K2AgCu3F12 [Cm] by r²SCAN → volume per atom 14 Å³/atom
La7CuBr12 [R-3] by r2SCAN+rVV10 → volume per atom 34 Å³/atom
C12H13N5O2S [P-1] by r2SCAN+rVV10 → volume per atom 10 Å³/atom
KTl3U2Te6 [C2/m] by r2SCAN+rVV10 → volume per atom 36 Å³/atom
AgCoMnCl6 [P-31c] by r2SCAN+U → volume per atom 22 Å³/atom
Cs2Ca2NpS6 [C2/m] by r2SCAN+rVV10 → volume per atom 31 Å³/atom
Mg5Ir6Si [Immm] by r²SCAN → volume per atom 14 Å³/atom
La2CoPt3Si4 [P-4m2] by r²SCAN → volume per atom 18 Å³/atom
Ac2PuH8 [Immm] by r²SCAN → volume per atom 13 Å³/atom
CsIn2PuI6 [P1] by r2SCAN+rVV10 → volume per atom 47 Å³/atom
FeSn2 (iron distannide) [Fddd] by r²SCAN → volume per atom 20 Å³/atom; vs experiment: FeSn2 (I4/mcm): volume = 18.97 Å³/atom (diffraction)
PdSe2 [R-3m] by r2SCAN+rVV10 → volume per atom 22 Å³/atom; vs experiment: PdSe2 (Pbca): volume = 21.20 Å³/atom (diffraction)
LiMnNp2O8 [Cmmm] by r²SCAN → volume per atom 12 Å³/atom
SrNpO3 [Imma] by r2SCAN+U → volume per atom 16 Å³/atom
LiZrPtAl [F-43m] by r²SCAN → volume per atom 16 Å³/atom
Nb4Zn [Fmmm] by r²SCAN → volume per atom 17 Å³/atom
Ca2Rh3P3 [Pmmn] by r²SCAN → volume per atom 17 Å³/atom
Ca2RuSn2 [C2/m] by r²SCAN → volume per atom 26 Å³/atom
KCuHfF7 [Cmcm] by r2SCAN+U → volume per atom 13 Å³/atom; vs experiment: volume = 13.37 Å³/atom (diffraction)
Y2RuIrGa4 [Amm2] by r²SCAN → volume per atom 18 Å³/atom
Rb3OF [C2/c] by r2SCAN+rVV10 → volume per atom 28 Å³/atom
Rb4Ag2SbAs [Amm2] by r2SCAN+rVV10 → volume per atom 35 Å³/atom
Fe2Ni5Cu [I4/mmm] by r²SCAN → volume per atom 11 Å³/atom
Y5Ni2Ag [I4/mcm] by r²SCAN → volume per atom 24 Å³/atom
Li3YTe3 [R-3] by r2SCAN+rVV10 → volume per atom 27 Å³/atom
KCrP2O7 [P21/c] by r2SCAN+U → volume per atom 13 Å³/atom
ZnInF6 [R-3] by r²SCAN → volume per atom 13 Å³/atom
ScCuAl2 [Cmcm] by r²SCAN → volume per atom 16 Å³/atom
Ca3CoC4 [C2/m] by r²SCAN → volume per atom 15 Å³/atom
PaZrI6 [P-31m] by r2SCAN+rVV10 → volume per atom 41 Å³/atom
Pd8Ag [I4/mmm] by r²SCAN → volume per atom 15 Å³/atom
ScCoNi2C [P4/mmm] by r²SCAN → volume per atom 11 Å³/atom